Computed values

Formula & Space group & Case & Functional & Remark & Result & experiment \\
\hline
GeSi7 & P-4m2 & - & GFN1-xTB (tight binding) & - & theoretical min. direct gap 0.503 eV & - \\
anti-CdI2-type Ta$_{2}$C & - & - & r2SCAN+rVV10 & doubtful & ⟨v$_{F}$⟩ 4.569 10⁵ m/s & - \\
LaSF & P4/nmm & -1.5% biaxial strain in the (001) plane & PET-MAD-S 1.6 (machine-learned potential) & - & average κ$_{L}$ at 300 K 5.506 W/m-K; κ$_{L}$ (⊥ c, 300 K) 6.150 W/m-K; lattice thermal conductivity parallel to c (300 K) 4.219 W/m-K; mean phonon thermal conductivity κ$_{ph}$ at 300 K, excluding phonon-isotope scattering 5.516 W/m-K & - \\
rock-salt KI & - & - & PBE0@PBE & - & theoretical electronic band gap 5.71 eV & band gap = 6.3 eV (direct) \\
ReC$_{2}$ & P6$_{3}$/mmc & on the lattice of ReB2 & DFT (PBE) & - & density of states N(E) averaged over approximately E$_{F}$ ± 0.2 eV 0.599 states/eV per atom & - \\
CuAu-ordered GaInP$_{2}$ & P$\bar{4}$m2 & +3% biaxial strain in the (001) plane & DFT (PBEsol) & - & stiffness matrix element C33 92.16 GPa; stiffness matrix element C44 51.87 GPa; ΔE vs. the undeformed cell 12.26 meV atom⁻¹; average of the two in-plane principal stresses (tension taken as positive) 2.969 GPa; ν (Hill average) 0.253; polycrystalline longitudinal sound velocity 5.167 km s⁻¹ & - \\
TaZrN$_{2}$ & P$\bar{6}$m2 & - & DFT (PBEsol) & without LO-TO splitting & ω$_{max}$(Γ) 663 cm^-1 & - \\
Nb$_{2}$CuRu & P4/mmm & - & DFT (PBEsol) & without LO-TO splitting & ω$_{max}$(Γ) 216 cm^-1 & - \\
rock-salt BaTe & - & -1% biaxial strain in the (110) plane & DFT-LDA & - & theoretical electronic band gap 1.29 eV & - \\
CaLi$_{2}$GeO$_{4}$ & I$\bar{4}$2m & - & DFT-LDA & - & theoretical electronic band gap 4.20 eV & - \\
ScAgO2 & P63/mmc & - & DFT (PBEsol) & - & length of lattice vector a 3.196 Å; length of lattice vector c 12.28 Å; ρ$_{calc}$ 5.652 g/cc; mean nearest-neighbour (NN) spacing 2.064 Å & - \\
cubic CsGeBr$_{3}$ & - & - & DFT (PBE) & - & hole eff. mass (directional harmonic avg.) 0.076 m_e & - \\
2H-SiC & - & - & DFT (PBEsol) & - & conduction-band effective mass 0.35 m_e & SiC (phase not stated): electron mass = 0.6 m_e \\
CdAlInSe4 & I-4 & - & DFT-LDA & - & bulk modulus B 39 GPa & - \\
B$_{2}$AsSb & R3m & - & PBEsol on HSE06 bands + spin-orbit coupling & - & basal-plane hole mobility at 300 K 4097 cm²/Vs; hole mobility μ$_{h}$ along [001] at 300 K 1224 cm²/Vs; hole mobility parallel to the applied stress at 300 K 1224 cm²/Vs; average hole mobility perpendicular to the stress at 300 K 4097 cm²/Vs & - \\
hcp Sc & P63/mmc & -1.5% uniaxial strain along [0001] & DFT (PBEsol) & - & length of lattice vector a 3.287 Å; length of lattice vector c 5.006 Å; ρ$_{calc}$ 3.188 g/cc; mean nearest-neighbour (NN) spacing 3.141 Å; d$_{min}$(Sc–first shell) 3.141 Å; d$_{max}$ from Sc to its first coordination shell 3.287 Å & unstrained Sc (hcp (A3), P63/mmc): a = 3.31, c = 5.25 Å; unstrained Sc (hexagonal, P63/mmc): density = 2.99 g/cm³ (298 K) \\
w-BN & P6$_{3}$mc & - & rSCAN & - & average volume per atom 5.9 Å^3/atom & BN (F-43m): volume = 5.91 Å³/atom (diffraction) \\
AlGaP$_{2}$ & P$\bar{4}$m2 & +3.6% biaxial strain in the (110) plane, other dimensions held & optB88-vdW & - & conduction-band effective mass 0.18 m_e & - \\
rock-salt PbSe & Fm-3m & -3% uniaxial strain along [001] & DFT (PBEsol) & - & average volume per atom 27.7 Å^3/atom & unstrained PbSe (Fm-3m): volume = 28.45 Å³/atom (120 K, diffraction) \\
RbO$_{3}$Cl & R3m & - & B3LYP & - & theoretical min. direct gap 7.211 eV & - \\
zinc-blende ZnS & F$\bar{4}$3m & -0.5% uniaxial strain along [111] & DFT (PBEsol) & - & ΔE vs. the undeformed cell 0.219 meV atom⁻¹; uniaxial stress (tension positive) -0.609 GPa & - \\
wolframite TaInO$_{4}$ & - & on the lattice of YTaO4 & DFT (PBEsol) & - & mean nearest-neighbour (NN) spacing 1.976 Å; mean distance d$_{avg}$ of the 8 nearest atoms from the In site 2.407 Å & - \\
B1 LiCl & - & - & DFT (PBEsol) & without LO-TO splitting & ω$_{max}$(Γ) 207 cm^-1 & LiCl (Fm-3m): highest zone-centre phonon = 201 cm⁻¹ (film, far-infrared transmission) \\
Zn$_{2}$STe & P3m1 & -1% biaxial strain in the (0001) plane & MACE-MPA-0+D3(BJ) (machine-learned potential) & - & average volume per atom 23.4 Å^3/atom & - \\